Computed values

C10H16N2O3Se4 (C2/c), on the lattice of C10H16N2O3S4 by HSE06+D3(BJ) => computed band gap 3.34 eV
CH7Al3O (P-1), on the lattice of CH7Ga3O by DD-r2SCANH => computed band gap 4.10 eV
Sn2Mo2S3Se5 (P3m1) by HSE => computed band gap 0.00 eV
Sc4PtAg2Ga (R-3m) by HSE => computed band gap 0.00 eV
Ag2MgSiO4 (I-4), at 4 GPa by GGA-PBEsol => computed band gap 0.60 eV
POCl3 (Pmn21), at 1.5 GPa by B3LYP => computed band gap 6.69 eV
Ag3AsSe4 (P-43m) by r²SCAN => computed band gap 0.00 eV
C5H8NO3PSe (P21/c) by PBEsol+D3 => computed band gap 1.90 eV
SrMg5 (P6/mmm) by HSE12s => computed band gap 0.00 eV
MgTi2TaO6 (R3) by GGA-PBEsol => computed band gap 0.00 eV
Ag2SnS2Te (Imm2) by GGA-PBEsol => computed band gap 0.00 eV
Ba3SrAu2O (C2/m), -0.5% uniaxial strain along [010] by GGA-PBEsol (remark: doubtful: it relaxed to a cell whose proportions differ from the given one's by over 8%) => computed band gap 0.00 eV
La3Au3Bi4 (I-43d), at 0.5 GPa by r²SCAN => computed band gap 0.57 eV
In2TeSe (P63mc) by LDA (remark: doubtful: the gap is so narrow that the bands may be crossed or inverted) => computed band gap 0.04 eV
SiO2 (P212121) by HSE => computed band gap 7.40 eV [expt.: SiO2 (phase not stated): band gap 9.0 eV (indirect)]
FeVAs2O8F2 (P-1) by HSE => computed band gap 2.49 eV
Mn3Si (trimanganese silicide) (Pm-3n), at 8 GPa by HISS => computed band gap 0.00 eV [expt.: Mn3Si (Fm-3m) at ambient pressure: band gap 0 eV (a metal, no gap)]
NbV2W9 (Immm) by HSE => computed band gap 0.00 eV
Zr2AuGa3 (R-3m), +2.4% biaxial strain in the (11-20) plane by GGA-PBEsol => computed band gap 0.00 eV
YIrGe2 (Cmcm), on the lattice of YCoGe2 by rMS-RPBEl => computed band gap 0.00 eV
Ba2Pb2Sb2O (I4/mmm) by r²SCAN => computed band gap 0.00 eV
PdAuCu2In8 (I4/mmm) by AM05 => computed band gap 0.00 eV
B6PBi3Sb2 (P3m1) by HSE => computed band gap 0.46 eV
B7N5P2 (R3m), -0.75% biaxial strain in the (11-20) plane by GFN1-xTB (tight binding) => computed band gap 1.08 eV